DFT results

Calculations on TaCo (space group P-6m2) with DFT (LDA) yield a net spin moment of 0.25 μB/atom.
Calculations on SnCdGe2N4 (space group Cm) with PET-MAD-S 1.6 (machine-learned potential) yield a volume per atom of 13.6 Å³ per atom.
With GFN1-xTB (tight binding), we obtain for Ga3PAs2 (space group Cc) (+0.75% isotropic strain within the (010) plane) a strain-induced change in total energy of 0.942 meV per atom and a ⟨σ_∥⟩ (tension positive) of 0.870 GPa.
Calculations on BiSbTe3 (space group R3m) with DFT (LDA) yield a volume per atom of 32.3 Å³ per atom.
Calculations on W2MoSi6 (space group C222) (+1.5% (001) biaxial strain, out-of-plane dimension fixed) with DFT (PBEsol) yield a lowest zone-centre optic mode frequency (negative when imaginary) of 151.0 cm⁻¹.
Calculations on hexagonal perovskite rubidium nickel chloride (-2.25% (0001) biaxial strain, out-of-plane dimension fixed) with SevenNet-l3i5 (machine-learned potential) yield a lowest zone-centre optic mode frequency (negative when imaginary) of 47.17 cm⁻¹.
With DFT (PBE), we obtain for Fe3Co (space group P4/mmm) a density of electronic states g(E) within roughly 0.2 eV on either side of the Fermi level of 0.508 states/eV per atom, a mean Fermi speed of 4.167 10⁵ m/s, a spin polarization near the Fermi level of -15.90 % and a largest on-site spin moment of 2.665 μ_B.
Calculations on Nb2GaCo3 (space group P63/mmc) with PET-OMat-S (machine-learned potential) yield a volume per atom of 13.3 Å³ per atom.
Calculations on Nb8C3N5 (space group Pmmm) (+0.5% biaxial strain in the (001) plane) with DFT (PBE) yield a density of electronic states g(E) within roughly 0.4 eV on either side of the Fermi level of 0.426 states/eV per atom and a ⟨σ_∥⟩ (tension positive) of 2.112 GPa.
With DFT (PBEsol), we obtain for a sheet of W2SnS5Se (remark: doubtful) an E_vac − E_CBM of 5.29 eV.
Calculations on AgSbO3 (silver antimonate) (space group R-3) (lattice fixed to that of KSbO3) with DFT (PBE) yield a calculated bandgap of 0.32 eV. As measured, unstrained AgSbO3 (ilmenite, R-3) has a band gap of 2.5 eV (ceramic, 300 K, spectroscopic ellipsometry).
Calculations on CoCu3Al3 (space group Imm2) (+2.25% (100) biaxial strain, out-of-plane dimension fixed) with DFT (PBEsol) (remark: doubtful) yield a ⟨σ_∥⟩ (tension positive) of 6.731 GPa.
With hybrid DFT (HSE06), we obtain for Rb2SeCl3I3 (space group R3m) (under 4 GPa) a calculated bandgap of 1.58 eV.
With DFT (LDA), we obtain for tetragonal calcium titanate perovskite (lattice fixed to that of SrTiO3) a direction-averaged optical dielectric constant of 6.472, a directionally averaged long-wavelength refractive index of 2.544 and a birefringence Δn (n_e − n_o) of 0.035. Experiment gives unstrained CaTiO3 (Pnma) an electronic permittivity of 5.7 (single crystal, infrared reflectivity fit). Experiment gives unstrained CaTiO3 (perovskite, Pnma) a refractive index of 2.34 (natural mineral) and a size of the birefringence of 0.017 (at 589 nm).
With PET-OMat-S (machine-learned potential), we obtain for Cr3SnO (space group P-4m2) (remark: doubtful) an arithmetic mean of the Voigt and Reuss shear moduli of 19.89 GPa, a Young's modulus (Voigt–Reuss–Hill average) of 53.73 GPa, a C11 of 73.69 GPa, a C12 of 51.36 GPa, a C13 of 54.97 GPa and a C33 of 69.45 GPa.
With DFT (r2SCAN), we obtain for cubic potassium hexabromostannate (-1.6% isotropic strain within the (001) plane) an electron band mass of 0.33 m_0.